Calculated properties

Pd2Ca2Sr (space group No. 127) by MACE-MPA-0 (machine-learned potential) (remark: without LO-TO splitting) => maximum zone-center phonon frequency (no LO-TO splitting) 173 cm-1
Zn3V2O8 (zinc orthovanadate) (space group No. 64), Ir-for-vanadium substitution (Ir_V), 1 out of 4 by hybrid DFT (HSE06) => calculated largest gap near EF 2.483 eV, calculated energy gap between occupied and unoccupied states 2.483 eV; vs measured: undoped Zn3V2O8 (Cmce): band gap = 2.96 eV (powder, UV-vis absorption edge with integrating sphere)
BiIn2GaS6 (space group P21/m), (010) surface, 3.8 Å film by hybrid DFT (HSE06) => E_vac − E_CBM 3.73 eV
La2Cs2SSe3 (space group No. 156), As-for-Se substitution (As_Se) (site 2 of 3), 16.7% As doping by DFT (r2SCAN) => total magnetic moment per cell 1 μB
AuPt4, (101) film, film thickness ~10 Å, {531}-oriented with respect to the parent cubic axes, Pd in place of the outermost Pt by rev-vdW-DF2 => electronic density of states near the Fermi level (within about 0.2 eV) 1.487 states/eV per atom
Sn4Ag (space group No. 68) by DFT (r2SCAN) => length of lattice vector a 6.469 Å, lattice parameter b 12.28 Å, unit-cell parameter c 6.484 Å, crystallographic density Dx 7.515 g/cm^3, mean distance to the closest neighbouring atom 2.909 Å, average distance from Ag to its 8 nearest neighbors 2.910 Å
SnS2 (tin disulfide) (space group No. 166), Ti-for-Sn substitution (Ti_Sn) (site 1 of 2), 1 out of 12 by hybrid DFT (HSE06) (remark: doubtful: it includes the strain energy of another functional's geometry) => substitutional energy -2.42 eV
cubic perovskite FeBaO3, In-for-Fe substitution (In_Fe), 1 out of 8 by WC (remark: doubtful: it includes the strain energy of another functional's geometry) => substitutional energy 0.23 eV
GaCuHfSc (space group No. 216), (110) surface, 9.2 Å thick film by DFT (r2SCAN) => mean distance to the closest neighbouring atom 2.726 Å, film thickness (nucleus to nucleus) 7.375 Å, smallest interatomic separation 2.600 Å
MoW3S3Se5 (space group No. 156), Cl-for-Se substitution (Cl_Se) (site 1 of 5), 1 out of 15 by DFT-LDA (remark: doubtful: it includes the strain energy of another functional's geometry) => substitutional energy 0.76 eV
La6GeAs3S2 (space group P-1), neutral Ge interstitial, 36-atom cell, from the pure elements by PET-OMat-S (machine-learned potential) => formation enthalpy 1.41 eV
AlFe2W (space group No. 123), (110) surface, 16.1 Å thick film by HSEsol (remark: doubtful: it includes the strain energy of another functional's geometry) => surface energy σ 2.77 J m⁻²
FeBaS2O8 (space group No. 147), neutral Cu interstitial (Cu_i), 36-atom simulation cell by DFT (r2SCAN) => total magnetic moment per cell 11 μB, largest local magnetic moment (spin contribution) 3.326 μB
Cu2La2O5 (space group No. 55) by DFT (PBEsol) => electronic density of states near the Fermi level (within about 0.4 eV) 0.246 states/eV per atom
Co4Ni5 (space group I4/mmm), (001) surface, 5.2 Å film by hybrid DFT (HSE06) => calculated energy band gap 0.00 eV
Sc2AgGa (space group P4/mmm), (110) surface, 4.7 Å film by r²SCAN+SOC => surface energy σ 1.25 J m⁻²
Rh6Mg2C (space group No. 225), (111) surface, 9.0 Å thick film by DFT (PBEsol) => surface energy σ 2.08 J m⁻²
PdCo4 (space group No. 166), (11-20) surface, 7.6 Å thick film by DFT (PBEsol) => work function 4.58 eV
omega-titanium, substitutional Pt impurity (Pt_Ti) (14-fold site), 1 out of 36 by hybrid DFT (HSE06) => electronic density of states near the Fermi level (within about 0.4 eV) 0.635 states/eV per atom
laitakarite (Bi4Se3) (space group R-3m), Te substituting for Se (3-fold site), 1 in 12 by r²SCAN+D3(BJ) => substitutional energy 0.27 eV
Cs2MnCl6 (space group Fm-3m), (110) surface, 3.6 Å film by PBEsol+SOC => ionisation energy 6.54 eV
Sc5GeTe4 (space group No. 87) by hybrid DFT (HSE06) => electronic density of states near the Fermi level (within about 0.2 eV) 0.495 states/eV per atom
Ca2In4O7N (space group P1), middle pair by SOGGA11 => total magnetic moment per cell 2 μB, largest local magnetic moment (spin contribution) 0.511 μB
As2SSe2 (space group No. 2), Pb-for-As substitution (Pb_As) (next to 3 Se), 1 out of 12 by PBEsol+D3(BJ) (remark: doubtful: it includes the strain energy of another functional's geometry) => substitutional energy -0.23 eV